First-principles data

DFT (LDA) gives CrWCuGa (P4mm) (at 12 gigapascals) a magnetic moment per atom of 0.0 μ_B/atom. DFT (LDA) predicts that vanadium monoboride (Fm-3m) (uniaxial [110] strain of -1.5%) has an average volume per atom of 9 Å³/atom. Measurements on unstrained VB (Cmcm) find a volume of 9.43 Å³/atom (diffraction). PBE0@PBE gives Sn2Si3C5 (Cm) a computed minimum direct energy gap of 3.140 eV. PBE+D3(BJ) gives Bi2Sr2MgCu2O8 (I4/mmm) (at 3 gigapascals) an average volume per atom of 13 Å³/atom.